DFT results

Within GGA-PBEsol, the (001) surface of CdO (space group Fm-3m) (11.9 Å film) (remark: doubtful: it includes the strain energy of another functional's geometry) is found to have a surface energy of 0.75 J/m2. When CdO (Fm-3m) is measured, the mean surface energy is 0.5 J/m² (rough surface enthalpy from heat of dissolution of powder, heat of solution calorimetry).

A (110) slab of zinc tin antimonide (space group I-42d, tetragonal) (4.4 Å film) was studied in HSEsol, where its theoretical smallest direct gap equals 1.325 eV. Experimentally, bulk ZnSnSb2 (chalcopyrite, I-42d) has a band gap of 0.4 eV.

Within PET-MAD-S 1.6 (machine-learned potential), Ba<sub>4</sub>HF<sub>3</sub>Cl<sub>4</sub> (space group I-42m, tetragonal) is found to have a formation energy of -3.22 eV/atom.

Within r²SCAN, a (11-20) slab of ordered Ga<sub>0.5</sub>Al<sub>0.5</sub>Sb (space group P3m1, trigonal) (8.8 Å film) (remark: doubtful: it includes the strain energy of another functional's geometry) is found to have a surface energy of 0.53 J/m2.

Within GGA-PBE, a (100) slab of ordered Ta<sub>0.5</sub>Nb<sub>0.5</sub>N (space group Imm2, orthorhombic) (5.9 Å film) is found to have a density of states within about 0.2 eV of the Fermi level of 0.538 states/eV per atom.

A (11-20) slab of ordered Mg<sub>0.25</sub>Cd<sub>0.75</sub>S<sub>0.25</sub>Se<sub>0.75</sub> (space group R3m, rhombohedral) (6.4 Å film) was studied in RPBE, where its electron affinity equals 3.55 eV.

Within HSE06@PBE, zirconium dioxide (space group P4<sub>2</sub>/nmc, tetragonal) is found to have a theoretical smallest direct gap of 6.236 eV. In the lab, ZrO2 (tetragonal, P42/nmc) shows a smallest direct gap of 5.87 eV (film, nanostructure, 5 nm layers in Al2O3 nanolaminate, Al2O3 absorption subtracted, optical transmission and reflection).

Within GGA-PBEsol, a neutral Hf vacancy (site 1 of 2) in Hf2ZrTiO8 (space group Pm) (24-atom cell) is found to have a largest spin moment on one atom of 0.701 μB.

Within PET-OMat-S (machine-learned potential), a neutral Hf-on-Ti antisite in a sheet of HfTiS4 (36-atom cell, from the pure elements) is found to have a formation energy of -0.91 eV.

Within r²SCAN, the (100) surface of AgCu2Sn (space group Pmn21) (8.9 Å film) is found to have a theoretical band gap of 0.00 eV.

Within optB88-vdW, a freestanding sheet of ordered In<sub>0.5</sub>Ga<sub>0.5</sub>Se (space group R3m, rhombohedral) (1 layer) is found to have a theoretical band gap of 1.65 eV.

Within PET-MAD-S 1.6 (machine-learned potential), C<sub>i</sub>[0] in B2 ruthenium aluminide (space group Pm-3m, cubic) (32-atom cell, Ru-rich) is found to have a formation energy of 1.32 eV.

Within LDA, In<sub>4</sub>B<sub>2</sub>P<sub>3</sub>As<sub>3</sub> (space group Cm, monoclinic) is found to have a theoretical band gap of 0.00 eV.

CsZnBAsPO<sub>8</sub> (space group P1, triclinic) was studied in LDA, where its mean electron effective mass equals 0.61 m_e.

A (100) slab of ordered Sn<sub>0.5</sub>Si<sub>0.5</sub>O<sub>2</sub> (space group P-42<sub>1</sub>m, tetragonal) (9.1 Å film) was studied in PBE+D3, where its electron affinity equals 5.70 eV.

Within LDA, a (001) slab of ordered W<sub>0.5</sub>Mo<sub>0.5</sub> (space group P2<sub>1</sub>/m, monoclinic) (20.7 Å film) is found to have a work function of 4.46 eV.

Si<sub>Al</sub> in MoCrAl (space group I4mm, tetragonal) (20% Si) was studied in GGA-PBEsol, where its density of states within about 0.4 eV of the Fermi level equals 0.759 states/eV per atom.

I substituting for Te (3-fold site) in rhombohedral Sb2Te3 (space group R-3m) (1 in 21) was studied in rev-vdW-DF2 (remark: doubtful), where its substitution energy equals -0.26 eV.

A (100) slab of SrAgCoAs<sub>2</sub> (space group P4/nmm, tetragonal) (8.7 Å film) was studied in vdW-DF-C09, where its theoretical band gap equals 0.00 eV.

GaAlB2N4 (space group P3m1) was studied in PET-MAD-S 1.6 (machine-learned potential), where its shear modulus (Hill average) equals 140.5 GPa, its Young's modulus (Hill average) equals 357.8 GPa, its elastic constant C11 equals 427.1 GPa, its elastic constant C12 equals 176.7 GPa, its elastic constant C13 equals 119.4 GPa and its elastic constant C33 equals 712.7 GPa.

theta-Al2Cu (space group I4/mcm) was studied in PW91 (remark: doubtful: it includes the strain energy of another functional's geometry), where its formation energy equals -0.15 eV/atom. Experiment gives it a formation enthalpy of -40.2 kJ/mol, or -0.139 eV/atom (θ).

InGaAs2 (space group P3m1) was studied in PET-OMAD-S+D3(BJ) (machine-learned potential), where its volume equals 24.7 Å³/atom.

V<sub>Se</sub>[0] (site 1 of 2) in ordered CdS<sub>0.5</sub>Se<sub>0.5</sub> (space group R3m, rhombohedral) (32-atom cell, from the pure elements) was studied in PET-OMat-S (machine-learned potential), where its formation energy equals 2.66 eV.

Se<sub>S</sub> (site 1 of 2) in 4H-tin disulfide (space group P6<sub>3</sub>mc, hexagonal) (1 in 16) was studied in HSEsol, where its theoretical widest gap near the Fermi level equals 1.722 eV and its theoretical gap between filled and empty levels equals 1.722 eV. Measurements on undoped SnS2 (4-layer polytype, P63mc) find a band gap of 2.22 eV (optical absorption).

Within GGA-PBE, the (11-20) surface of Al2AsSb (space group R3m) (10.5 Å film) is found to have a theoretical band gap of 0.48 eV.

A (10-10) slab of diplatinum silicide (space group P-62m, hexagonal) (16.9 Å film) was studied in LDA, where its work function equals 5.23 eV. In the lab, Pt2Si (I4/mmm) shows a work function of 5.6 eV (approximate mid-value of reported values).

Within GGA-PBEsol, C<sub>i</sub>[0] in B20 cobalt monosilicide (32-atom cell, Co-rich) (remark: doubtful) is found to have a formation energy of 4.53 eV.

Within GGA-PBE, ordered Sn<sub>0.75</sub>Ge<sub>0.25</sub>O<sub>2</sub> (space group C2/m, monoclinic) (remark: doubtful: it includes the strain energy of another functional's geometry) is found to have a formation energy of -1.54 eV/atom.

Within GGA-PBEsol, a (001) slab of magnesium tantalate (space group P4<sub>2</sub>/mnm, tetragonal) (13.8 Å film) is found to have an electron affinity of 4.82 eV.

A (11-20) slab of CuPt-ordered In<sub>0.5</sub>Al<sub>0.5</sub>P (4.0 Å film) was studied in GGA-PBE, where its electron affinity equals 3.68 eV.

Si<sub>P</sub> in B<sub>2</sub>NP (space group P3m1, trigonal) (1 in 9) was studied in GGA-PBEsol, where its substitution energy equals 1.50 eV.

Ta2Nb3VN6 (space group P3) was studied in SCAN, where its volume equals 11.0 Å³/atom.